| compound | symmetry | system | functional | remark | result | experimental value |
|---|---|---|---|---|---|---|
| orthorhombic Rh₂SrB₂ | Fddd | - | r2SCAN | - | density of states N(E) averaged over approximately E_F ± 0.4 eV 0.221 states/eV per atom | - |
| monoclinic AlIn₆P₃As₄ | Cm | As-site Si (Si_As) (site 4 of 4), substituted fraction x = 1/12 | r2SCAN | - | density of states N(E) averaged over approximately E_F ± 0.4 eV 0.410 states/eV per atom | - |
| monoclinic NbTi₄HfN₆ | Pm | neutral interstitial B atom (Bᵢ), calculated in a cell of 24 atoms | r2SCAN+SOC | - | density of states N(E) averaged over approximately E_F ± 0.4 eV 0.387 states/eV per atom | - |
| hexagonal plutonium trichloride (PuCl₃) | P6₃/m | neutral vacancy on the Pu sublattice (V_Pu), calculated in a cell of 24 atoms | LDA+U | doubtful | density of states N(E) averaged over approximately E_F ± 0.4 eV 0.597 states/eV per atom; near-E_F spin polarization 56.03 % | - |
| monoclinic Ge₃Sb₂SeTe₅ | Cm | neutral vacancy on the Ge sublattice (V_Ge) (site 1 of 3), calculated in a cell of 33 atoms | r2SCAN | - | density of states N(E) averaged over approximately E_F ± 0.4 eV 0.270 states/eV per atom | - |
| Pd2CuAl4 | P4/mmm | In substituting for Al, 1 in 16 | HSE06 | - | density of states N(E) averaged over approximately E_F ± 0.4 eV 0.259 states/eV per atom | - |
| cubic InRhFeHf | F4̄3m | neutral Hf-on-Fe antisite defect (Hf_Fe), calculated in a cell of 32 atoms | r2SCAN | doubtful | density of states N(E) averaged over approximately E_F ± 0.4 eV 0.643 states/eV per atom; near-E_F spin polarization -16.54 %; net spin magnetisation per cell 11.69 μ_B; largest on-site spin moment 2.315 μ_B | - |
| tetragonal Au₃RhHf₂ | P4mm | Hf-site Sc (Sc_Hf) (next to 6 Au and 4 Rh), substituted fraction x = 1/8 | HSE06 | - | density of states N(E) averaged over approximately E_F ± 0.4 eV 0.326 states/eV per atom | - |
| hexagonal InTi₂ | P6₃/mmc | - | PBEsol | - | density of states N(E) averaged over approximately E_F ± 0.4 eV 1.261 states/eV per atom | - |
| hexagonal MoW₂N₃ | P6̄m2 | neutral vacancy on the Mo sublattice (V_Mo), calculated in a cell of 24 atoms | r2SCAN | - | density of states N(E) averaged over approximately E_F ± 0.4 eV 0.445 states/eV per atom | - |
| MnAl2 | Fddd | - | r2SCAN | - | density of states N(E) averaged over approximately E_F ± 0.4 eV 0.600 states/eV per atom; near-E_F spin polarization -44.31 %; largest on-site spin moment 2.746 μ_B | - |
| rhombohedral Al₃Pd₄Zr | R3̄m | Zr-site Ta (Ta_Zr), substituted fraction x = 1/4 | r2SCAN | - | density of states N(E) averaged over approximately E_F ± 0.4 eV 0.481 states/eV per atom | - |
| L10 PtNi | P4/mmm | - | r2SCAN | - | density of states N(E) averaged over approximately E_F ± 0.4 eV 1.040 states/eV per atom; near-E_F spin polarization -55.93 %; largest on-site spin moment 0.881 μ_B | Ni0.5Pt0.5 (alloy, Fm-3m): ordered moment 0.28 μB (for Ni, magnetic diffuse neutron scattering) |
| tetragonal Ga₄Cu₃Sr₂Ge | P4̄m2 | - | r2SCAN | - | density of states N(E) averaged over approximately E_F ± 0.4 eV 0.372 states/eV per atom | - |
| tetragonal ordered BaIn₂.₅Ga₁.₅ | P4̄m2 | - | LDA | - | density of states N(E) averaged over approximately E_F ± 0.4 eV 0.321 states/eV per atom | - |
| tetragonal In₃MgBa | I4mm | - | HSE06 | - | density of states N(E) averaged over approximately E_F ± 0.4 eV 0.284 states/eV per atom | - |
| triclinic GeSi₃C₃Sn | P1 | - | r2SCAN | - | density of states N(E) averaged over approximately E_F ± 0.4 eV 0.124 states/eV per atom | - |
| rhombohedral Al₉Cu₄Pt₂ | R3 | neutral vacancy on the Al sublattice (V_Al) (site 5 of 5), calculated in a cell of 30 atoms | r2SCAN-L | - | density of states N(E) averaged over approximately E_F ± 0.4 eV 0.203 states/eV per atom | - |
| K2NbSnO6 | Fm-3m | Pb substituting for Sn, 1 in 4 | r2SCAN | - | density of states N(E) averaged over approximately E_F ± 0.4 eV 0.516 states/eV per atom | - |
| hexagonal aluminum diboride (AlB₂) | P6/mmm | - | PBEsol | - | density of states N(E) averaged over approximately E_F ± 0.4 eV 0.138 states/eV per atom | - |
| cubic RhIrMnHf | F4̄3m | neutral Hf-on-Rh antisite defect (Hf_Rh), calculated in a cell of 32 atoms | r2SCAN | - | density of states N(E) averaged over approximately E_F ± 0.4 eV 0.397 states/eV per atom; near-E_F spin polarization 4.77 %; net spin magnetisation per cell 36.48 μ_B; largest on-site spin moment 4.116 μ_B | - |
| tetragonal ordered Hf₁.₅Ti₀.₅CN | P4/mmm | neutral C-on-N antisite defect (C_N), calculated in a cell of 32 atoms | PBEsol | - | density of states N(E) averaged over approximately E_F ± 0.4 eV 0.247 states/eV per atom | - |
| hexagonal SnRhHf | P6̄2c | neutral Sn-on-Rh antisite defect (Sn_Rh) (9-fold site), calculated in a cell of 36 atoms | PBEsol | - | density of states N(E) averaged over approximately E_F ± 0.4 eV 0.489 states/eV per atom | - |
| rhombohedral Bi₃GaAg₃S₈ | R3̄m | - | PBEsol | - | density of states N(E) averaged over approximately E_F ± 0.4 eV 0.273 states/eV per atom | - |
| cubic OsTiSr₂O₆ | Fm3̄m | - | r2SCAN+D3(BJ) | - | density of states N(E) averaged over approximately E_F ± 0.4 eV 0.469 states/eV per atom | - |
| cubic GaCoFeTi | F4̄3m | neutral Fe-on-Co antisite defect (Fe_Co), calculated in a cell of 32 atoms | MS-PBEl | - | density of states N(E) averaged over approximately E_F ± 0.4 eV 0.339 states/eV per atom | - |
| monoclinic Ag₆YMg | C2/m | Y-site Lu (Lu_Y), substituted fraction x = 1/4 | PBEsol | - | density of states N(E) averaged over approximately E_F ± 0.4 eV 0.377 states/eV per atom | - |
| tetragonal CuPdPtCo | P4mm | Cu-site Ga (Ga_Cu), substituted fraction x = 1/8 | PBEsol | - | density of states N(E) averaged over approximately E_F ± 0.4 eV 0.852 states/eV per atom; near-E_F spin polarization -52.57 %; net spin magnetisation per cell 20.07 μ_B; largest on-site spin moment 2.006 μ_B | - |
| NbIrNi4 | F-43m | neutral Ni-on-Ir antisite, 24-atom cell | LDA | - | density of states N(E) averaged over approximately E_F ± 0.4 eV 1.117 states/eV per atom | - |
| trigonal Hf₃S₂Te₄ | P3m1 | Te-site As (As_Te) (site 1 of 4), substituted fraction x = 1/16 | r2SCAN+D3(BJ) | - | density of states N(E) averaged over approximately E_F ± 0.4 eV 0.147 states/eV per atom | - |
| monoclinic PtV₂Mn₃C₂ | Cm | - | PBEsol | - | density of states N(E) averaged over approximately E_F ± 0.4 eV 0.895 states/eV per atom; near-E_F spin polarization 2.42 %; arithmetic mean of the Voigt and Reuss shear moduli 142.6 GPa; aggregate Young's modulus Y (VRH) 364.2 GPa; largest on-site spin moment 0.763 μ_B; Poisson's ratio from the Hill-averaged bulk and shear moduli 0.277 | - |
| Mg3Ag4Al | R-3m | neutral Mg-on-Al antisite, 32-atom cell | r2SCAN+D3(BJ) | - | density of states N(E) averaged over approximately E_F ± 0.4 eV 0.258 states/eV per atom | - |